Compound & Space group & System & Theory & Calculated band gap [eV] & experiment \\
\hline
Sn$_9$Si$_7$ & P3m1, #156 & 2 GPa & DFT-PBEsol & 0.00 & - \\
CuNCO & P21/m & +1.5% biaxial strain in the (001) plane, other dimensions held & TPSSh & 3.99 & - \\
MgPb$_2$ZnSe$_4$ & I$\bar{4}$, #82 & - & WC & 0.84 & - \\
KFeF6 & R-3 & on the lattice of KOsF6 & DFT-HSE06 & 3.29 & - \\
AgCu$_2$Cl$_4$ & P$\bar{4}$2m, #111 & 1 GPa & PBEsol+D3(BJ) & 0.00 & - \\
CsNa2PSe4 & I-42m & - & DFT-r2SCAN & 2.15 & - \\
CrNi$_2$ & Fmmm, #69 & - & PBEsol+DMFT & 0.00 & - \\
Sr2LaNbO6 & C2/m & on the lattice of Ba2LaNbO6 & vdW-DF2 & 2.98 & - \\
Mn$_2$Co$_3$Si & Cmmm, #65 & +1.5% (001) biaxial strain & DFT-PBEsol & 0.00 & - \\
W2RuCo2Si4 & P3m1 & - & DFT-PBEsol & 0.19 & - \\
Ag$_7$Zr$_6$F$_{31}$ & R$\bar{3}$, #148 & uniaxial ε_[11$\bar{2}$0] = +1%, ε$_⊥$ = 0 & GW (G0W0 from r2SCAN) & 5.86 & - \\
Fe$_2$AlB$_2$ MAB phase & - & uniaxial strain ε = +2.4% along [100] & SCAN & 0.00 & unstrained Fe2AlB2 (Cmmm): band gap 0 eV (metallic, no gap) \\